When ScBO3 (R-3c) is measured, the volume is 9.93 Å³/atom (diffraction). Calculations on calcite-type ScBO3 (space group R-3c) (no spin) with r2SCAN yield a volume of 10.0 Å³/atom. Calculations on the (112̄0) facet of Fe₂Si (diiron silicide) (space group No. 164) (slab: large) with r2SCAN yield an adsorption energy of N by r2SCAN of -0.49 eV, an adsorption energy of O by r2SCAN of -0.46 eV and an adsorption energy of N less that of O by r2SCAN of -0.033 eV. Calculations on Cu2CdGeTeS3 (space group Cm) with r2SCAN yield a density of 5.11 g/cm³, an energy above competing phases of 41 meV/atom and a cohesive energy of 3.40 eV/atom. Calculations on Hf5 N5 Sc1 (space group No. 12) with r2SCAN yield a formation energy of -1.82 eV/atom. Calculations on N5 Ti1 Y4 (space group No. 79) with r2SCAN yield a density of 5.75 g/cm³, an energy above competing phases of 92 meV/atom, a cohesive energy of 6.38 eV/atom and a states at Fermi level of 0.17 per eV per atom. With r2SCAN, we obtain for Pb1 Tb2 Te1 (space group No. 166) a bulk modulus of 56 GPa. With r2SCAN, we obtain for Mo2 Ta1 (space group No. 139) a magnetic moment of 0.00 μB/atom. Calculations on a dilute Cu impurity in Ru3 Si1 (space group No. 123) with r2SCAN yield a heat of solution of Cu of 0.67 eV, a heat of solution of Cu at saturation of 0.67 eV, a change of volume by one atom of Cu of -0.4 Å³ and an excess of the heat at saturation over that from the element of 0.00 eV.